Calculations on the (001) surface plane of wulfenite (PbMoO₄) [I4₁/a, no. 88] (15.4 Å thin film) with DFT-PBE yield a mean distance to the nearest neighbour of 1.916 Å, a distance between the film's outermost nuclei of 14.09 Å and a shortest distance between two atoms of 1.748 Å.

Calculations on B2 PdCu(110) surface (8.5 Å thin film) with DFT-PBE yield a surface energy of 1.38 J/m2.

Calculations on orthorhombic Ta₂O₅(010) surface [Pmmn, no. 59] (13.0 Å thin film) with DFT (r2SCAN) yield a calculated smallest direct gap of 2.485 eV. Experiment gives bulk Ta2O5 (Amm2) a band gap of 4.0 eV (powder, diffuse reflectance).

With HSE03, we obtain for orthorhombic Ga₂PSb(110) surface [Pmn2₁, no. 31] (10.7 Å thin film) an electron affinity of 3.79 eV.

With DFT-PBE, we obtain for a neutral Zn vacancy (V_Zn) (site 4 of 4) in trigonal Zn₄S₃Se [P3m1, no. 156] (cell size N_atoms = 32) (remark: doubtful: the moment doesn't fit the electron count, so bands are partly filled on this k-mesh) a net spin moment of the cell of 0.898 μB and a largest spin moment on one atom of 0.128 μB.

Calculations on a neutral Se-on-Sn antisite (Se_Sn) (site 1 of 2) in trigonal Sn₂PtSSe₅ [P3m1, no. 156] (36-atom host supercell, chemical potentials taken from the elemental phases) with rev-vdW-DF2 yield a defect formation energy of 1.36 eV.

With DFT-PBEsol, we obtain for tetragonal TiVO₄(100) surface [P4̄2₁m, no. 113] (6.8 Å thin film) (remark: doubtful) a density of states within about 0.2 eV of the Fermi level of 0.297 states/eV per atom and a spin polarisation near the Fermi level of 70.83 %.

Calculations on TiO₂(B) [C2/m, no. 12] with DFT-PBE yield a lattice constant a of 12.26 Å, a lattice constant b of 3.752 Å, a lattice constant c of 6.614 Å, a density of 3.647 g/cm³, a mean distance to the nearest neighbour of 1.860 Å and a β of the conventional cell of 107.0 °. In the lab, it shows a = 12.197, b = 3.754, c = 6.535 Å (on the paper's own axes) and a density of 3.73 g/cm³ (TiO2(B), monoclinic).

Calculations on rhombohedral VCoNiSi₃ [R3m, no. 160] with DFT-PBEsol yield an elastic constant C33 of 350.7 GPa and an elastic constant C44 of 83.92 GPa.

Calculations on a (010)-oriented slab of NbWMo (around 9 Å in thickness, indices relative to the ordered structure's axes, outermost Mo exchanged for Co) with DFT-PBE yield a net moment of 0.16 μB/atom.

Calculations on a sheet of MoSTe with PET-OMat-S (machine-learned potential) yield a mean in-plane Young's modulus of the sheet of 92.89 N/m.

With PBE+D3(BJ), we obtain for neutral Cu in an interstitial position (Cuᵢ) in orthorhombic In₃Al₂P₅ [Imm2, no. 44] (30-atom host supercell, chemical potentials taken from the elemental phases) (remark: doubtful: it includes the strain energy of another functional's geometry) a defect formation energy of 1.96 eV.

Calculations on an ultrathin sheet of monoclinic NbSnS₄ [P2/m, no. 10] (2-layer) with PBE+D3(BJ) yield a work function of 5.69 eV.

With DFT-PBEsol, we obtain for a neutral C vacancy (next to 2 V and 4 Zr) in ZrVC2 [P4/mmm] (under +1.5% of biaxial strain in the (001) plane, 32-atom cell) a mean outward shift of the defect site's first shell of neighbours of 0.081 Å and a largest shift of a host atom of 0.182 Å.

Calculations on the (101) surface of BaMn2P2 [I4/mmm] (10.8 Å film) with DFT-PBEsol yield a work function of 3.96 eV.

Calculations on the (010) surface of Hg3ZnSe2Te2 [Cm] (6.6 Å film) with MACE-MPA-0 (machine-learned potential) yield a surface energy of 0.12 J/m2.

Calculations on a Ge-on-Al substitution (Ge_Al) in cubic CsAlO₂ [Fd3̄m, no. 227] (substitution level 1/8) with DFT-PBE yield a net spin moment of the cell of 0.926 μB and a largest spin moment on one atom of 0.147 μB.

Calculations on tetragonal Cu₄Zn(110) surface [I4/m, no. 87] (8.2 Å thin film) with rSCAN yield a work function of 4.36 eV.

Calculations on a (110)-oriented slab of PtFe (ca. 8 Å thick) with WC yield a work function of 4.88 eV.

Calculations on Pt(001) surface (7.9 Å thin film) with DFT-PBE yield a density of states within about 0.2 eV of the Fermi level of 1.826 states/eV per atom.

With PET-OMat-S (machine-learned potential), we obtain for tetragonal LuFeNiB₂C [I4̄m2, no. 119] an energy of mixing from LuNi2B2C and LuFe2B2C in the I4/mmm structure of 27.40 meV/atom.

With DFT (r2SCAN), we obtain for a Pb-on-Li substitution (Pb_Li) in hexagonal Li₂CuP [P6₃/mmc, no. 194] (substitution level 1/16) a substitution energy of 3.24 eV.

With DFT (r2SCAN), we obtain for the (100) surface of LaCu2Sn2 [P4/nmm] (6.8 Å film) a work function of 4.03 eV.

With r²SCAN+rVV10, we obtain for a sheet of Bi2Te2S [R-3m] (1 layer) an electron affinity of 4.39 eV.

With DFT (LDA), we obtain for a Hf-on-Ta substitution (Hf_Ta) (site 2 of 2) in monoclinic Ta₃Nb₂ [C2/m, no. 12] (substitution level 1/15) a density of states within about 0.4 eV of the Fermi level of 1.277 states/eV per atom.

With rSCAN, we obtain for cubic Mg₃P₂ a calculated widest gap near the Fermi level of 1.954 eV and a calculated gap between filled and empty levels of 1.954 eV. In the lab, it shows a band gap of 1.6 eV (approximate value).

Calculations on the (11-20) surface of LaYO3 [P-3m1] (3.8 Å film) with DFT-PBE yield a calculated smallest direct gap of 3.324 eV.

With RPBE, we obtain for rhombohedral Zr₂Ta₃(0001) surface [R3̄m, no. 166] (9.8 Å thin film) a density of states within about 0.2 eV of the Fermi level of 1.457 states/eV per atom.

Calculations on Nb4CN2 [I-4m2] with DFT-PBEsol yield a density of states within about 0.4 eV of the Fermi level of 0.450 states/eV per atom.

Calculations on a sheet of GaS [R-3m] (2 layers) with PET-OMAD-S+D3(BJ) (machine-learned potential) yield a cleavage energy of 0.46 J/m2.

Calculations on a neutral B vacancy (site 2 of 5) in GaB5N5P [P3m1] (48-atom cell) with GFN1-xTB (tight binding) (remark: doubtful: it relaxed to a cell whose proportions differ from the given one's by over 8%) yield a density of states within about 0.4 eV of the Fermi level of 0.245 states/eV per atom.

Calculations on the (010) surface of TiIrSi2 [Pmc21] (9.3 Å film) with DFT-PBEsol yield a density of states within about 0.2 eV of the Fermi level of 0.701 states/eV per atom.